Simulation summary

Within PET-OMat-S (machine-learned potential), K4Bi3 in Cmcm is found to have a bulk elastic modulus of 13 GPa. Rb5CuSe3 in P-62m ((11-20) plane strained biaxially by +1%) was studied in r2SCAN meta-GGA, where its effective mass of electrons equals 0.29 m₀. Within DFT (PBE), 2H-silicon carbide is found to have a volume per atom of 10.4 Å^3/atom. Measurements on SiC (P63mc) find a volume of 10.34 Å³/atom (diffraction). Cu2Cd2N in P4/mmm was studied in DFT (PBEsol), where its ΔEf equals 0.35 eV atom⁻¹. Within revTPSS, ordered Sc0.5In0.5N in P-3m1 ([0001] axis strained uniaxially by -1.2%) is found to have a calculated lowest direct band-gap energy E_dir of 1.210 eV. Within DFT (PBEsol), rubidium chloride in Pm-3m ((111) plane strained biaxially by +3%) is found to have a calculated lowest direct band-gap energy E_dir of 4.872 eV. When unstrained RbCl (rocksalt, Fm-3m) is measured, the band gap is 8.2 eV (80 K, direct, Γ15(3/2)-Γ1 interband threshold, optical absorption). Within DFT (PBE), cubic tungsten trioxide ([111] axis strained uniaxially by -1.2%) (remark: doubtful) is found to have a lowest optical-branch frequency at the BZ center (negative for an imaginary mode) of -308.2 cm^-1. Within DFT (PBEsol), Ga2BP3 in Imm2 (20 GPa) is found to have a hole effective mass mh* harmonically averaged over directions of 0.253 m₀.